Computed values

Calculations on FeAsS (iron arsenic sulfide) (space group P2_1/c, #14) ((001) biaxial strain, ε = -1.5%) with DFT (r2SCAN) yield a volume of 14 A^3/atom. Measurements on unstrained FeAsS (P21/c) find a volume of 14.62 Å³/atom (diffraction). With DFT-PBEsol, we obtain for WSiC2 (space group P3m1, #156) (P3m1 configuration, 25% heteroatomic pairs) a volume of 11 A^3/atom. Calculations on Mn2NiO3 (space group P-3m1, #164) with SevenNet-0 (machine-learned potential) yield a volume of 11 A^3/atom. Calculations on CsLuS2 (space group P6_3/mmc, #194) ((0001) biaxial strain, ε = +3%) with DFT-PBEsol yield a volume of 28 A^3/atom. Calculations on K2WOF4 (space group Cmcm, #63) with CHGNet 0.3.0 (machine-learned potential) yield a volume of 19 A^3/atom. Calculations on C (space group Fd-3m) with rVV10 yield a volume of 6 A^3/atom. When it is measured, the volume is 5.67 Å³/atom (diffraction). With SevenNet-0+D3(BJ) (machine-learned potential), we obtain for Ga2TeSe (space group P-6m2) (+1.6% uniaxial strain along [1-100]) a volume of 27 A^3/atom. Calculations on BaAl2HfO6 (space group R32) (at 3 GPa) with MACE-MPA-0 (machine-learned potential) yield a volume of 11 A^3/atom. With DFT-PBEsol, we obtain for Cd2SSe (space group P4/mmm, #123) (relaxed from a Pmm2 structure) a volume of 21 A^3/atom. Calculations on ScBN2 (space group P3m1, #156) with PET-OMAD-S (machine-learned potential) yield a volume of 10 A^3/atom. With DFT-PBEsol, we obtain for CdFeO2 (space group P4/mmm) (at 1.5 GPa) a volume of 11 A^3/atom. With DFT-PBE, we obtain for FeCuIr4Se8 (space group F-43m, #216) (remark: not the ground state) a volume of 20 A^3/atom. Calculations on PtAl2 (platinum dialuminide) (space group I4/mmm, #139) ((001) biaxial strain, ε = -2%) with DFT (r2SCAN) yield a volume of 15 A^3/atom. When unstrained PtAl2 (Fm-3m) is measured, the volume is 17.20 Å³/atom (diffraction). With DFT-PBEsol, we obtain for PdPtSn8 (space group C222) (+1.5% uniaxial strain along [100]) a volume of 24 A^3/atom. With PBE+D3(BJ), we obtain for Mo4Te3S5 (space group Cm, #8) ((100) biaxial strain, ε = -1.5%) a volume of 19 A^3/atom. With DFT-PBEsol, we obtain for Ga5As3Sb2 (space group R3m) a volume of 26 A^3/atom. With EAM (force field), we obtain for Ti4CoNiCu2 (space group P4mm, #99) ((110) biaxial strain, ε = +1.2%) a volume of 15 A^3/atom. Calculations on Al4O4TeSe (space group Cmmm, #65) with DFT-PBEsol yield a volume of 13 A^3/atom. Calculations on MoTa3O8 (space group Cm, #8) (under 6 GPa) with DFT (r2SCAN) yield a volume of 13 A^3/atom. Calculations on Zn2GaSi (space group Fm-3m, #225) (under 4 GPa) with MACE-MPA-0 (machine-learned potential) yield a volume of 16 A^3/atom. Calculations on In2GaP3 (space group Cm, #8) with MACE-MPA-0 (machine-learned potential) yield a volume of 25 A^3/atom. With PET-MAD-S 1.6 (machine-learned potential), we obtain for Li2TaNbO6 (space group R-3, #148) a volume of 11 A^3/atom. With DFT-PBEsol, we obtain for KCoO2 (space group Cmme, #67) ((110) biaxial strain, ε = -2%) a volume of 13 A^3/atom. As measured, unstrained KCoO2 (P4/nmm) has a volume of 14.36 Å³/atom (diffraction). With PET-OMAD-S (machine-learned potential), we obtain for MoSi4C5 (space group P3m1, #156) (uniaxial strain ε = +1.6% along [11-20]) a volume of 11 A^3/atom.